DFT results

Crystal  Space group  Case  lab value  Theory  V/N [Å^3/atom]
rhombohedral rubidium scandium oxide (RbScO2)  R-3m  -  RbScO2 (P63/mmc): volume = 14.63 Å³/atom (diffraction)  PET-OMAD-S (machine-learned potential)  14.4
ScInGa2N4  P3m1  -  -  LAK  13.6
CoNiCd2  P4/mmm  -  -  r2SCAN+rVV10  14.9
L12 CrPt3  -  (001) biaxial strain, ε = -0.75%  unstrained CrPt3 (Pm-3m): volume = 14.52 Å³/atom (diffraction)  PBEsol  14.3
tetragonal strontium calcium telluride (SrCaTe2)  P4/mmm  -  -  BLYP  37.0
orthorhombic intermetallic V5Pb  Cmmm  -  -  r2SCAN+rVV10  14.7
rhombohedral SnGeSeTe  R3m  pressure: 1 GPa  -  PBEsol  25.8
hexagonal Sc2CSb  P6_3/mmc  -  -  AM05  17.5
monoclinic Li3AsSe3S  Cm  -  -  PBEsol  22.4
orthorhombic intermetallic ZrCoZn  Cmcm  uniaxial strain ε = -1.6% along [001]  -  PBEsol  14.8
monoclinic K2HfF4BrCl  Cm  pressure: 1.5 GPa  -  PBEsol  19.9
PbSe2  Pa-3  -  -  r2SCAN+rVV10  30.8